Computed values

Task: estimate the MACE-MPA-0 (machine-learned potential) result for ZrPtSi (Pnma) (+1.5% biaxial strain in the (001) plane).
Answer: volume 16.9 Å³/atom
In experiments on unstrained ZrPtSi (Pnma), the volume is 16.17 Å³/atom (295 K, diffraction).

Task: estimate the WC result for Na4HgSb2 (R-3m).
Answer: formation energy -0.36 eV/atom